DFT results

## AlInO3 (space group P63/mmc), under 4.5 GPa
rSCAN results
hole effective mass m_h* harmonically averaged over directions: 1.486 m_e

## In2P2Sr (space group P63/mmc)
PET-MAD-S 1.6 (machine-learned potential) results
heat of formation: -0.8 eV atom⁻¹

## BGaInN3 (space group Cm)
PET-OMAD-S+D3(BJ) (machine-learned potential) results
lowest zone-center optical phonon frequency (negative if imaginary): 134.0 1/cm

## AgAl2Co (space group P4/mmm), biaxially strained by -1% in the (001) plane
GGA-PBE results
density of states within about 0.2 eV of the Fermi energy: 0.350 states/eV per atom
spin polarisation near the Fermi level: 13.12 %
highest spin magnetic moment among all atomic sites: 0.490 μB

## MgO5Zn4 (space group I-4m2), under 7.5 GPa
r²SCAN results
calculated minimum vertical band gap: 1.636 eV
experiment: Zn0.8Mg0.2O (alloy, Fm-3m): smallest direct gap 4.73 eV (film, abstract says band gap)

## wurtzite beryllium monosulfide (space group P63mc)
HSE06@PBE results
calculated energy band gap: 4.6 eV
experiment: BeS (F-43m): band gap 5.5 eV

## ilmenite-type manganese metagermanate (space group R-3)
GGA-PBEsol results
calculated minimum vertical band gap: 1.148 eV

## Sb2Se2Te (space group R3m), biaxially strained by -1% in the (0001) plane
PBE+D3 results
cell volume per atom: 29 Å^3/atom
experiment: unstrained Sb2Se2Te (R3m): volume 28.79 Å³/atom (diffraction)

## gallium mononitride
GGA-PBEsol results
cell volume per atom: 12 Å^3/atom
experiment: volume 11.52 Å³/atom (diffraction)

## Nb4CN3 (space group Pm), -0.5% biaxial strain in the (100) plane
GGA-PBE results
density of states within about 0.2 eV of the Fermi energy: 0.453 states/eV per atom
strain energy: 0.494 meV per atom
average of the two in-plane principal stresses (tension taken as positive): -1.095 GPa

## Ga2Se2Te, ultrathin sheet
LDA results
mean NN distance: 2.563 Å
thickness t measured between outermost atomic centres: 6.443 Å
lattice parameter a: 3.719 Å
⟨d⟩ from the Ga site to its 6 NNs: 2.702 Å

## CPtSiSn (space group R3m)
r2SCAN+rVV10 results
cell volume per atom: 15 Å^3/atom